DFT results

[HSE06] cubic NiZnAs (#216): theoretical electronic band gap = 0.0 eV
[HSE06] tetragonal ordered Mg0.5Zn0.5O (#129): theoretical electronic band gap = 3.8 eV; vs observed: Mg0.5Zn0.5O (alloy, P63mc): band gap 4.5 eV (film)
[LDA] trigonal AgSnGaF6 (#143), (0001) plane strained biaxially by +1.5%: theoretical electronic band gap = 3.3 eV
[HSE06] anatase TiO2 (I41/amd): theoretical electronic band gap = 3.6 eV; vs observed: band gap 3.2 eV (anatase, bulk value)
[BLYP] Rb2MnCl4Br2 (I4/mmm): theoretical electronic band gap = 0.6 eV
[r2SCAN] trigonal In4Al2PSb5 (#156), (0001) plane strained biaxially by +3%: theoretical electronic band gap = 0.0 eV
[mBJ] monoclinic LuH2Se2Cl (#11): theoretical electronic band gap = 2.9 eV
[DD-RSH-CAM] tetragonal Hf3SnO8 (#121), (001) plane strained biaxially by +1.2%: theoretical electronic band gap = 6.5 eV
[HSE06] hexagonal Cu2AsTe (#187): theoretical electronic band gap = 0.0 eV
[revTPSS] monoclinic CdCu2GeTeSe3 (#8), lattice fixed to that of MgCu2GeTeSe3: theoretical electronic band gap = 0.0 eV
[HSE06] Li3PTeSe3 (Cm), +0.75% biaxial strain in the (100) plane: theoretical electronic band gap = 2.5 eV
[HSE06] tetragonal Ru2HfGe2 (#139), lattice fixed to that of Co2HfGe2: theoretical electronic band gap = 0.0 eV
[HSE06] tetragonal Ca2HgNAs (#123), lattice fixed to that of Ca2HgNSb: theoretical electronic band gap = 0.0 eV
[r2SCAN50] rhombohedral CdHfO3 (#148), (10-10) plane strained biaxially by +1.6%: theoretical electronic band gap = 7.8 eV
[PBEsol] tetragonal Ti6Si2C (#123): theoretical electronic band gap = 0.0 eV
[HSE06+D3(BJ)] trigonal PtSn2S5Se (#156): theoretical electronic band gap = 1.0 eV
[r2SCAN] TaAu5 (P2/m): theoretical electronic band gap = 0.0 eV
[HSEsol+SOC] monoclinic Cu2SiS3 (Cc): theoretical electronic band gap = 2.6 eV; vs observed: band gap 2.56 eV (powder)
[CAM-B3LYP] Ga3AlSb4 (P-43m): theoretical electronic band gap = 3.1 eV
[r2SCAN] cubic Sc2ZnPd (#225): theoretical electronic band gap = 0.0 eV
[LDA] rhombohedral HgGa4P4Te (#160), ε_biax = -3.6% in the (0001) plane, all other strains zero: theoretical electronic band gap = 0.0 eV
[HSE06] trigonal CaMg2Bi2 (#164): theoretical electronic band gap = 1.1 eV
[GW (G0W0@PBEsol)] triclinic Cs2Bi2O5 (#1), -2.25% strain along the [100] axis, no transverse cell relaxation: theoretical electronic band gap = 3.2 eV
[PBEsol0] cubic SrCaSn (#216): theoretical electronic band gap = 1.7 eV
[HSE06] orthorhombic B5N3Sb2 (#44): theoretical electronic band gap = 0.0 eV
[HSE06+D3(BJ)] rhombohedral GaS (#166): theoretical electronic band gap = 2.2 eV; vs observed: GaS (3-layer polytype, R-3m): band gap 2.55 eV (film, room-temperature photoluminescence)
[DD-r2SCANH] triclinic AlPOSe3 (#1): theoretical electronic band gap = 3.6 eV
[DD-RSH-CAM] monoclinic CaIn2S3O (#8), lattice fixed to that of CaBi2S3O: theoretical electronic band gap = 2.8 eV
[HLE16] inverse spinel Mg2TiO4 (#74): theoretical electronic band gap = 2.6 eV
[HSE06] VNi (P2/m), on the lattice of VRh: theoretical electronic band gap = 0.0 eV
[EV93] trigonal ordered AlP0.5As0.5 (#156): theoretical electronic band gap = 2.1 eV
[EV93] Bi2TeO6 (Ccce): theoretical electronic band gap = 1.9 eV